First-principles data

Q: What does Stillinger-Weber (force field) give for Cd3S2Te [P3m1]?
A: The elastic tensor component C44 is 28.98 GPa, the VRH Poisson's ratio is 0.261, the v_L (polycrystal) is 4.193 km s⁻¹, the transverse sound velocity v_t of the polycrystalline aggregate is 2.383 km s⁻¹ and the θ_D from elastic constants is 261.0 K.

Q: What does MACE-MPA-0 (machine-learned potential) give for Ti2HfCN2 [P3m1]?
A: The elastic tensor component C44 is 185.3 GPa.

Q: What does PET-MAD-S 1.6 (machine-learned potential) give for Cd2SbI [P4/mmm]?
A: The elastic tensor component C44 is 23.04 GPa and the VRH Poisson's ratio is 0.343.

Q: What does MACE-MPA-0 (machine-learned potential) give for Nb2RuNiSi2 [R-3m]?
A: The elastic tensor component C44 is 51.80 GPa, the VRH Poisson's ratio is 0.358, the v_L (polycrystal) is 5.164 km s⁻¹, the transverse sound velocity v_t of the polycrystalline aggregate is 2.428 km s⁻¹ and the θ_D from elastic constants is 323.1 K.

Task: estimate the PBEsol result for GaAlNP [P3m1] (remark: doubtful).
Answer: elastic tensor component C44 52.49 GPa, VRH Poisson's ratio 0.292, calculated Vickers hardness (empirical relation) 8.621 GPa, v_L (polycrystal) 7.050 km s⁻¹, transverse sound velocity v_t of the polycrystalline aggregate 3.820 km s⁻¹ and θ_D from elastic constants 514.2 K

Task: estimate the MACE-MPA-0 (machine-learned potential) result for HfTi5N6 [P-6m2].
Answer: elastic tensor component C44 132.4 GPa

Task: estimate the PET-MAD-S 1.6 (machine-learned potential) result for LuIn2Si [P4/mmm].
Answer: elastic tensor component C44 27.95 GPa, VRH Poisson's ratio 0.303, v_L (polycrystal) 3.586 km s⁻¹, transverse sound velocity v_t of the polycrystalline aggregate 1.907 km s⁻¹ and θ_D from elastic constants 228.9 K

Q: What does PET-OMat-S (machine-learned potential) give for YCoAgB2 [I-4m2]?
A: The elastic tensor component C44 is 85.40 GPa, the VRH Poisson's ratio is 0.287, the v_L (polycrystal) is 5.901 km s⁻¹, the transverse sound velocity v_t of the polycrystalline aggregate is 3.226 km s⁻¹ and the θ_D from elastic constants is 458.0 K.

Task: estimate the MACE-MPA-0 (machine-learned potential) result for MgHg4S5 [I-4m2] (on the lattice of CdHg4S5).
Answer: elastic tensor component C44 25.15 GPa, VRH Poisson's ratio 0.332, v_L (polycrystal) 3.284 km s⁻¹, transverse sound velocity v_t of the polycrystalline aggregate 1.646 km s⁻¹ and θ_D from elastic constants 183.3 K

Task: estimate the PET-OMat-S (machine-learned potential) result for Ti3Pd3GeSi2 [P-62m].
Answer: elastic tensor component C44 85.50 GPa, VRH Poisson's ratio 0.327, v_L (polycrystal) 5.758 km s⁻¹, transverse sound velocity v_t of the polycrystalline aggregate 2.920 km s⁻¹ and θ_D from elastic constants 391.9 K

Q: What does PET-OMAD-S (machine-learned potential) give for InBN2 [P-4m2]?
A: The elastic tensor component C44 is 129.8 GPa, the VRH Poisson's ratio is 0.266, the v_L (polycrystal) is 7.604 km s⁻¹, the transverse sound velocity v_t of the polycrystalline aggregate is 4.297 km s⁻¹ and the θ_D from elastic constants is 662.0 K.

Task: estimate the PBE result for MgSnN2 (magnesium tin nitride) [P3m1] (remark: doubtful).
Answer: elastic tensor component C44 48.77 GPa, VRH Poisson's ratio 0.287, v_L (polycrystal) 6.208 km s⁻¹, transverse sound velocity v_t of the polycrystalline aggregate 3.393 km s⁻¹ and θ_D from elastic constants 462.6 K

Q: What does MEAM (force field) give for Fe13Mn3 [P4/mmm]?
A: The elastic tensor component C44 is 114.9 GPa, the VRH Poisson's ratio is 0.287, the v_L (polycrystal) is 5.932 km s⁻¹, the transverse sound velocity v_t of the polycrystalline aggregate is 3.244 km s⁻¹ and the θ_D from elastic constants is 472.8 K.

Q: What does MACE-MPA-0 (machine-learned potential) give for TiSnO [P3m1] (remark: doubtful: it relaxed to a cell whose proportions differ from the given one's by over 8%)?
A: The elastic tensor component C44 is 6.71 GPa and the VRH Poisson's ratio is 0.350.

Q: What does MACE-MPA-0 (machine-learned potential) give for Ti2MnFe [P4/mmm]?
A: The elastic tensor component C44 is 66.31 GPa, the VRH Poisson's ratio is 0.297, the v_L (polycrystal) is 6.622 km s⁻¹, the transverse sound velocity v_t of the polycrystalline aggregate is 3.559 km s⁻¹ and the θ_D from elastic constants is 503.0 K.

Measurements on Cu (Fm-3m) find a C44 of 75.3 GPa (fcc, single crystal, 298 K), a Poisson's ratio of 0.343 (rolled), a longitudinal speed of sound of 5.01 km/s (298 K), a transverse speed of sound of 2325 m/s (298 K, annealed) and a Debye temperature of 343 K (low-temperature value).
Q: What does r²SCAN give for Cu [Fm-3m]?
A: The elastic tensor component C44 is 89.70 GPa, the VRH Poisson's ratio is 0.342, the v_L (polycrystal) is 5.073 km s⁻¹, the transverse sound velocity v_t of the polycrystalline aggregate is 2.486 km s⁻¹ and the θ_D from elastic constants is 368.4 K.

Task: estimate the MACE-MPA-0 (machine-learned potential) result for HgHfCO [P3m1].
Answer: elastic tensor component C44 20.87 GPa, VRH Poisson's ratio 0.384, v_L (polycrystal) 3.957 km s⁻¹, transverse sound velocity v_t of the polycrystalline aggregate 1.719 km s⁻¹ and θ_D from elastic constants 226.1 K

Experimentally, LiTaO3 (R3c) has a C44 of 94 GPa (single crystal, 298 K).
Task: estimate the SevenNet-l3i5 (machine-learned potential) result for ferroelectric lithium metatantalate.
Answer: elastic tensor component C44 67.93 GPa

In experiments on InAs (F-43m), the Poisson's ratio is 0.282 (isotropic average of measured elastic constants), the longitudinal speed of sound is 4.2 km/s, the transverse speed of sound is 2.35 km/s and the Debye temperature is 249 K (bulk value). In experiments on InAs (sphalerite, F-43m), the microindentation hardness is 330 kgf/mm².
Task: estimate the GFN1-xTB (tight binding) result for wurtzite indium monoarsenide [P63mc].
Answer: elastic tensor component C44 11.30 GPa, VRH Poisson's ratio 0.373, calculated Vickers hardness (empirical relation) 2.216 GPa, v_L (polycrystal) 3.600 km s⁻¹, transverse sound velocity v_t of the polycrystalline aggregate 1.618 km s⁻¹ and θ_D from elastic constants 178.7 K

Task: estimate the PET-MAD-S 1.6 (machine-learned potential) result for ZrWTe8 [P422].
Answer: elastic tensor component C44 8.36 GPa

Q: What does PET-OMat-S (machine-learned potential) give for CrMnPBi [P3m1]?
A: The elastic tensor component C44 is 41.83 GPa, the VRH Poisson's ratio is 0.271, the v_L (polycrystal) is 3.623 km s⁻¹, the transverse sound velocity v_t of the polycrystalline aggregate is 2.031 km s⁻¹ and the θ_D from elastic constants is 259.4 K.

Q: What does MACE-MPA-0 (machine-learned potential) give for Na2NiO2 [I4/mmm] (remark: not the ground state)?
A: The elastic tensor component C44 is 18.68 GPa, the VRH Poisson's ratio is 0.252, the v_L (polycrystal) is 4.870 km s⁻¹, the transverse sound velocity v_t of the polycrystalline aggregate is 2.804 km s⁻¹ and the θ_D from elastic constants is 378.9 K.

Task: estimate the PET-OMat-S (machine-learned potential) result for AgCuSn2 [P-6m2].
Answer: elastic tensor component C44 27.08 GPa

Task: estimate the PET-OMAD-S (machine-learned potential) result for Nb6WC2P5 [P3m1].
Answer: elastic tensor component C44 152.6 GPa